| Formula | Symmetry | System | Functional | Remark | Result | lab value |
|---|---|---|---|---|---|---|
| AgRh3 | Cmmm | - | N12 | - | density of states within about 0.2 eV of the Fermi level 1.779 states/eV per atom; mean Fermi velocity 2.920 10⁵ m/s | - |
| AlAu2 | P6_3/mmc | - | r2SCAN | doubtful: it relaxed to a cell whose proportions differ from the given one's by over 8% | density of states within about 0.2 eV of the Fermi level 0.250 states/eV per atom | - |
| RuLa2P | Amm2 | - | BEEF-vdW | - | density of states within about 0.2 eV of the Fermi level 0.804 states/eV per atom; mean Fermi velocity 2.631 10⁵ m/s | - |
| AgNiMg2 | Fm-3m | - | WC+SOC | - | density of states within about 0.2 eV of the Fermi level 0.436 states/eV per atom; mean Fermi velocity 7.842 10⁵ m/s | - |
| C15 NbCr2 | Fd-3m | - | PBEsol | - | density of states within about 0.2 eV of the Fermi level 1.167 states/eV per atom; shear modulus (Hill average) 63.93 GPa; Young's modulus (Hill average) 176.6 GPa; elastic constant C11 321.5 GPa; elastic constant C12 210.9 GPa; elastic constant C44 70.46 GPa | shear modulus = 79.6 GPa (experiment quoted from Chu et al. 1995), Young's modulus = 220 GPa (Laves) |
| Ti3VAl2N2 | P3m1 | - | LDA | - | density of states within about 0.2 eV of the Fermi level 0.546 states/eV per atom | - |
| Ta7Mo | Cmmm | -1.6% biaxial strain in the (010) plane | rev-vdW-DF2 | - | density of states within about 0.2 eV of the Fermi level 1.186 states/eV per atom | - |
| PbGe2 | P-3m1 | - | r2SCAN | - | density of states within about 0.2 eV of the Fermi level 0.125 states/eV per atom | - |
| IrPd5Mo2 | Amm2 | shear strain of +3.38% between the [100] and [001] directions | MS-B86bl | - | density of states within about 0.2 eV of the Fermi level 0.718 states/eV per atom; energy relative to the unstrained cell 4.190 meV/atom; shear stress 2.724 GPa | - |
| Sc2Si | P4/nmm | - | BEEF-vdW | - | density of states within about 0.2 eV of the Fermi level 0.807 states/eV per atom | - |
| SnHgCu2Se2Te2 | Fmm2 | -0.5% strain applied along the [010] axis | r2SCAN+SOC | - | density of states within about 0.2 eV of the Fermi level 0.066 states/eV per atom | - |
| ZrHfCO | P4/mmm | - | optB88-vdW | - | density of states within about 0.2 eV of the Fermi level 0.354 states/eV per atom; mean Fermi velocity 7.628 10⁵ m/s | - |
| CoHfGe2 | P4/nmm | +4.5% biaxial strain in (110), no Poisson relaxation | r2SCAN | - | density of states within about 0.2 eV of the Fermi level 0.474 states/eV per atom; energy relative to the unstrained cell 60.78 meV/atom; mean in-plane stress, positive in tension 12.40 GPa | - |
| SnHgAu2S3Te | Cm | - | BEEF-vdW | - | density of states within about 0.2 eV of the Fermi level 0.108 states/eV per atom | - |
| HgPtTi | P4/nmm | shear strain of +3.6% between the [100] and [001] directions | LDA (VWN) | - | density of states within about 0.2 eV of the Fermi level 0.915 states/eV per atom | - |
| ZnAuTi4C2 | P-6m2 | - | MS2 | doubtful: the average over energy may be far from the value at the Fermi level itself, and can even change the other way | density of states within about 0.2 eV of the Fermi level 0.630 states/eV per atom | - |
| AuV8 | I4/mmm | +2% biaxial strain in (001), no Poisson relaxation | r2SCAN | - | density of states within about 0.2 eV of the Fermi level 1.015 states/eV per atom; energy relative to the unstrained cell 14.30 meV/atom; mean in-plane stress, positive in tension 7.970 GPa | - |
| stannite-type copper manganese tin sulfide | - | ε_biax = +1% in the (110) plane | PBEsol | - | density of states within about 0.2 eV of the Fermi level 0.158 states/eV per atom; spin polarisation near the Fermi level 26.49 %; largest spin moment on one atom 3.949 μB; energy relative to the unstrained cell 1.482 meV/atom; mean in-plane stress, positive in tension 1.212 GPa | unstrained Cu2MnSnS4 (I-42m): ordered moment = 4.28 μB (single crystal, for Mn, 2 K, single-crystal neutron diffraction) |
| In2BNP2 | Cm | on the lattice of Ga2BNP2 | r2SCAN | - | density of states within about 0.2 eV of the Fermi level 0.029 states/eV per atom | - |
| FeCeGe3 | I4mm | -1% strain applied along the [001] axis | PBEsol | doubtful: the average over energy may be far from the value at the Fermi level itself, and can even change the other way | density of states within about 0.2 eV of the Fermi level 1.084 states/eV per atom | - |
| Al3CdN | Pm-3m | fixed CdSc3N cell | r2SCAN | - | density of states within about 0.2 eV of the Fermi level 0.573 states/eV per atom | - |
| full-Heusler SnCo2Mn | - | +1.5% strain applied along the [110] axis | OFR2 | - | density of states within about 0.2 eV of the Fermi level 0.367 states/eV per atom; mean Fermi velocity 5.061 10⁵ m/s; spin polarisation near the Fermi level 66.01 %; largest spin moment on one atom 3.275 μB | unstrained SnCo2Mn (L2_1, Fm-3m): ordered moment = 4 μB (for Mn) |
| V2MoS6 | R-3 | - | rVV10 | - | density of states within about 0.2 eV of the Fermi level 0.637 states/eV per atom | - |
| TaRh2 | Cmmm | - | r2SCAN+SOC | - | density of states within about 0.2 eV of the Fermi level 0.445 states/eV per atom | - |
| Sn5C2Si3 | R3m | - | r2SCAN | - | density of states within about 0.2 eV of the Fermi level 0.283 states/eV per atom | - |
| SrCaIr2Fe2Si4 | C222 | - | r2SCAN | - | density of states within about 0.2 eV of the Fermi level 0.591 states/eV per atom | - |
| CuAgLi | P3m1 | fixed PdAgCu cell | HSE06 | - | density of states within about 0.2 eV of the Fermi level 0.246 states/eV per atom; mean Fermi velocity 12.23 10⁵ m/s | - |
| 1T-titanium(IV) selenide | P-3m1 | ε = +2.4% along [1-100], all other strain components zero | vdW-DF3-opt1 | - | density of states within about 0.2 eV of the Fermi level 0.333 states/eV per atom; mean Fermi velocity 3.556 10⁵ m/s; energy relative to the unstrained cell 4.031 meV/atom; uniaxial stress, positive in tension 2.702 GPa | - |
| NbSi3C4 | P3m1 | - | GFN1-xTB (tight binding) | - | density of states within about 0.2 eV of the Fermi level 0.539 states/eV per atom | - |
| AgRh2Y3 | P4/mmm | - | HSE06 | doubtful | density of states within about 0.2 eV of the Fermi level 0.694 states/eV per atom | - |
| CaMgSb | I4/mmm | - | LAK | - | density of states within about 0.2 eV of the Fermi level 0.196 states/eV per atom | - |
| Ni2Te | Cmcm | - | HSE12 | - | density of states within about 0.2 eV of the Fermi level 0.394 states/eV per atom | - |